With DFT-r2SCAN, we obtain for orthorhombic strontium yttrium lithium selenide (SrYLiSe$_3$) in #63 a ΔE$_f$ of -2.1 eV per atom. Calculations on Sb4O2S2TeSe in Cm (+2% uniaxial strain along [010]) with GW (G0W0@r2SCAN) yield a calculated lowest direct band-gap energy E$_{dir}$ of 1.413 eV. With WC, we obtain for tetragonal MgScNi intermetallic in #107 a N(E) within ~0.2 eV of E$_F$ of 0.620 states/eV per atom and a Fermi velocity averaged over the Fermi surface of 4.352 10⁵ m/s. Calculations on tetragonal ordered Cd$_{0.8}$Hg$_{0.2}$S in #119 with Stillinger-Weber (force field) yield a Hill shear modulus of 37.69 GPa, an isotropic Young's modulus in the Voigt–Reuss–Hill (VRH) scheme of 94.14 GPa, an elastic stiffness coefficient c$_{11}$ of 115.6 GPa, an elastic stiffness coefficient c$_{12}$ of 29.45 GPa, an elastic stiffness coefficient c$_{13}$ of 41.85 GPa and an elastic stiffness coefficient c$_{33}$ of 104.7 GPa. With DFT-r2SCAN, we obtain for hexagonal yttrium nickel telluride (Y$_2$Ni$_2$Te) in #187 ((0001)-plane biaxial strain: -2%) a cell volume per atom of 22 A^3/atom. With GLLB-SC, we obtain for monoclinic Ba$_3$SrCa$_4$Sn$_4$ intermetallic in #6 a harmonic mean of the directional hole effective masses of 0.413 m0. With PBEsol+DMFT, we obtain for orthorhombic zirconium hafnium titanium oxide (ZrHfTiO) in #71 a largest screened d-shell local moment in the paramagnetic phase of 0.089 Bohr magnetons, a largest instantaneous d-shell moment m$_{inst}$ of 1.582 Bohr magnetons and a m*/m$_{band}$ of 1.076. With DFT-PBEsol, we obtain for ReGe in P213 (on the lattice of ReSi) a calculated energy gap of 0.0 eV. Calculations on beta-Ag$_2$CdI$_4$ in #121 with DFT-HSE06 yield a calculated lowest direct band-gap energy E$_{dir}$ of 2.963 eV. Calculations on WTiMo2Te8 in Pmm2 (pressurized to 1 GPa) with rVV10 (remark: without LO-TO splitting) yield a maximum zone-center phonon frequency (no LO-TO splitting) of 270 cm^-1. With DFT-PBEsol, we obtain for hexagonal lithium niobium telluride (LiNbTe$_2$) in #194 a Θ$_D$ (elastic) of 273.6 K. With DFT-PBEsol, we obtain for cubic Ba$_2$CrSbO$_6$ in #225 ((111)-plane biaxial strain: -0.75%) a net spin moment of 0.3 μ_B/atom. Calculations on cubic cobalt germanide (CoGe$_2$) in #225 with LAK (remark: doubtful) yield a N(E) within ~0.4 eV of E$_F$ of 0.453 states/eV per atom. With PET-OMat-S (machine-learned potential), we obtain for tetragonal BeAu$_2$SiTe$_4$ in #82 an elastic stiffness coefficient c$_{44}$ of 28.89 GPa, a VRH Poisson's ratio of 0.325, a longitudinal wave velocity of the polycrystalline aggregate of 3.367 km/s, a polycrystalline shear wave velocity of 1.716 km/s and a Θ$_D$ (elastic) of 188.3 K. With GW (G0W0@PBEsol), we obtain for ZnO in P42/mnm (+2.4% uniaxial strain along [001], other dimensions held) a calculated lowest direct band-gap energy E$_{dir}$ of 2.162 eV. Experimentally, unstrained ZnO (adamantine, P63mc) has a band gap of 3.3 eV (300 K). With r2SCAN+SOC, we obtain for orthorhombic VGa intermetallic in #63 ((001)-plane biaxial strain: +0.75%) a N(E) within ~0.2 eV of E$_F$ of 0.489 states/eV per atom, a Fermi velocity averaged over the Fermi surface of 2.952 10⁵ m/s, a total energy per atom referenced to zero strain of 1.063 meV per atom and an average of the two in-plane principal stresses (tension taken as positive) of 1.566 GPa. With DFT-r2SCAN, we obtain for HfTiGe4 in Amm2 (+2.4% biaxial strain in the (001) plane) (remark: without LO-TO splitting) a maximum zone-center phonon frequency (no LO-TO splitting) of 234 cm^-1. Calculations on orthorhombic Ag$_4$Al$_3$ intermetallic in #71 ((001)-plane biaxial strain: -1%) with DFT-r2SCAN (remark: without LO-TO splitting) yield a maximum zone-center phonon frequency (no LO-TO splitting) of 286 cm^-1. With SCAN0, we obtain for LaAlTe2 in Pm (-1.2% uniaxial strain along [001]) a cell volume per atom of 29 A^3/atom. Calculations on trigonal Ta$_2$WSiC$_4$ in #156 ((0001)-plane biaxial strain: -0.8%) with DFT-PBEsol yield a frequency of the lowest Γ-point optical mode (negative values denote imaginary frequencies) of 52.78 cm^-1. With SevenNet-0 (machine-learned potential), we obtain for triclinic Ge$_4$S$_7$O in #1 a ΔE$_f$ of -0.4 eV per atom. Calculations on Hf2TiS2Se4 in P3m1 (-4.5% biaxial strain in the (0001) plane) with rVV10 yield a frequency of the lowest Γ-point optical mode (negative values denote imaginary frequencies) of 20.07 cm^-1. Calculations on MgZrNi2 in Fm-3m (+2.25% shear strain between [001] and [110]) with PBEsol+DMFT yield a largest screened d-shell local moment in the paramagnetic phase of 0.086 Bohr magnetons, a largest instantaneous d-shell moment m$_{inst}$ of 0.994 Bohr magnetons and a m*/m$_{band}$ of 1.242. With DFT-r2SCAN, we obtain for ScGa2 in P21/m a cell volume per atom of 18 A^3/atom. Measurements on ScGa2 (Imma) find a volume of 18.06 Å³/atom (diffraction).